DFT results

DFT-r2SCAN predicts that the (2 1 0) face of tetragonal Li4LaPd2 [P4_2/mnm, #136] has a γ_surf of 0.7 J/m2.
r²SCAN+rVV10 predicts that ScIn3N4 [Cm] has a shear modulus of elasticity of 51 GPa and a Young's modulus E of 137 GPa.
band alignment (HSE06, as a correction to r²SCAN+rVV10) predicts that the (0001) face of rhombohedral Tl2PbW2O8 [R-3m, #166] (remark: the crystal distorts in a learned potential) has a lower of the HSE06 electron and hole injection barriers from GaAs of 0.74 eV, a HSE06 hole injection barrier from GaAs at the lowest-energy surface of 0.74 eV and a conduction-band discontinuity with respect to GaAs (HSE06 hybrid functional, lowest-energy surface) of 2.28 eV.
HSE06, as a correction to r²SCAN+rVV10 predicts that the (001) surface of Sr3Ga2O6 [I4/mmm] has an ionization energy (HSE06) of 5.06 eV and an EA (HSE06, most stable surface) of 2.03 eV.
r²SCAN+rVV10 predicts that monoclinic Ag16CuHg8Sn7Se8S24 [Cm, #8] has a total magnetic moment per atom of 0.0 Bohr magnetons per atom.
r²SCAN+rVV10 gives the (110) surface of MgAs4 [P41212] (remark: may be polar) a γ_surf of 0.8 J/m2.
In the lab, Sr2IrO4 (K2NiF4 type) shows a saturation moment per atom of 0.02 μB (in a saturating field, weak ferromagnetism of canted antiferromagnet, isothermal magnetisation). In the lab, Sr2IrO4 (tetragonal layered perovskite, I41/acd) shows an ordered moment of 0.208 μB (single crystal, for Ir, 4 K, single-crystal neutron diffraction). DFT-r2SCAN gives Sr2IrO4 [I4/mmm] (remark: the magnetic order is undecided) a maximum magnetic moment on an individual atom of 0.43 μ_B, a magnetization of 0.11 T, a magnitude of the spin polarisation P at the Fermi energy of 66 % and a lowest energy among non-FM spin configurations, referenced to FM of 0.0 meV per magnetic atom.
DFT-PBEsol predicts that tetragonal LiCoSn4 [I4/mcm, #140] has a V/N of 20 Å^3/atom.
In experiments on LiTl (Pm-3m), the volume is 20.32 Å³/atom (diffraction). DFT-r2SCAN predicts that cubic LiTl [Pm-3m, #221] has a V/N of 20 Å^3/atom.
r²SCAN+rVV10 predicts that rhombohedral NaScTe2 [R-3m, #166] has a total magnetic moment per atom of 0.0 Bohr magnetons per atom.
DFT-r2SCAN predicts that the (100) surface of Fe5Ni7 [C2/m] has a vacuum work function of 4.6 eV.
DFT-r2SCAN predicts that the (21-30) face of hexagonal SrZnOSe [P6_3mc, #186] has a γ_surf of 0.6 J/m2.